r2SCAN+rVV10 gives Mo3WSe2Te6 (P3m1, No. 156) an electron effective mass m* of 0.78 m_e. DFT (LDA) gives Hf3Si3N8 (Pm, No. 6) (on the lattice of Ge3Si3N8) an electron effective mass m* of 0.75 m_e. mBJ gives ZrGeSi2O8 (C2, No. 5) (C2 order with 50% unlike pairs) a theoretical E_g of 6.55 eV. MACE-MPA-0+D3(BJ) (machine-learned potential) predicts that ordered Ga0.875Al0.125N (Cm, No. 8) has a volume per atom of 11.3 Å3/atom. DFT-PBE gives 4H-Ge a cell length a of 4.073 Å, a unit-cell edge length c of 13.35 Å, a ρ of 5.031 g/cm3, an average distance from each atom to its closest neighbor of 2.492 Å and a minimum pair distance r_min around Ge sites of 2.488 Å. Experimentally, it has a = 3.99, c = 13.107 Å (4-layer polytype, powder X-ray diffraction refinement). Experimentally, Ge (diamond, Fd-3m) has a density of 5.32 g/cm³ (298 K). DFT (LDA) gives WO3 (P4/nmm, No. 129) (+1.5% biaxial strain in the (001) plane, other dimensions held) (remark: doubtful) an electron effective mass m* of 0.24 m_e. As measured, unstrained WO3 (P21/c) has an electron mass of 0.9 m_e (298 K, approximate value). DFT (LDA) gives CoLi6As2 (P-62m, No. 189) (remark: doubtful: it includes the strain energy of another functional's geometry) a heat of formation of -0.25 eV atom⁻¹. DFT-PBEsol gives Co6WTa (P4/mmm, No. 123) a cell length a of 3.565 Å, a unit-cell edge length c of 7.131 Å, a ρ of 13.16 g/cm3 and an average distance from each atom to its closest neighbor of 2.499 Å.